Computed values

With r2SCAN meta-GGA, we obtain for monoclinic AlO₄P (space group P2₁) a volume of 15 Å³ per atom. In the lab, AlO4P (P3221) shows a volume of 12.88 Å³/atom (298 K, diffraction).

Calculations on orthorhombic HfScSe₅Y (space group Fddd) with r2SCAN+rVV10 yield a volume of 26 Å³ per atom.

Calculations on monoclinic FeNb₅O₁₄ (space group C2/m) with r2SCAN meta-GGA yield a volume of 14 Å³ per atom.

Calculations on Ag2GaBO4 (space group Pc) with r2SCAN meta-GGA yield a volume of 11 Å³ per atom.